Calculated properties

## KSr<sub>2</sub>InBr<sub>6</sub> in R3
r²SCAN results
lowest optical phonon frequency at Γ (imaginary shown as negative): 40.25 cm⁻¹
⟨ε<sub>∞</sub>⟩: 2.971
orientationally averaged refractive index in the long-wavelength limit: 1.724
birefringence n<sub>∥</sub> − n<sub>⊥</sub> relative to the optic axis: -0.026

## WO<sub>3</sub> in P-42<sub>1</sub>m, -1.5% biaxial strain in the (001) plane
MACE-MPA-0 (machine-learned potential) results
volume per atom: 14.2 Å³/atom
measured: unstrained WO3 (P21/c): volume 13.22 Å³/atom (diffraction)

## B<sub>2</sub>NP in I-42d, -2% uniaxial strain along [100]
r²SCAN results
ΔE vs. the undeformed cell: 5.199 meV atom⁻¹
uniaxial stress σ (positive in tension): -9.388 GPa

## Cs6OTeS in P3m1
optPBE-vdW results
remark: doubtful: the cell and its end members may not have kept one structure
ΔE<sub>mix</sub> vs. P-3m1 Cs<sub>6</sub>OTe<sub>2</sub> and P-3m1 Cs<sub>6</sub>OS<sub>2</sub>: 11.86 meV atom⁻¹